Simulation summary

| Compound | Space group | Functional | Atomic volume [Å3/atom] | experiment |
|---|---|---|---|---|
| La2GaAlO6 | R-3 | DFT (r2SCAN) | 11.3 | - |
| CaMn2O4 | Pbcm | DFT (r2SCAN) | 10.8 | volume 10.84 Å³/atom (280 K, diffraction) |
| KZn4P3 | R-3m | r²SCAN+rVV10 | 19.6 | volume 20.19 Å³/atom (200 K, diffraction) |
| YSc$_{3}$O$_{6}$ | #11 | DFT (r2SCAN) | 11.5 | - |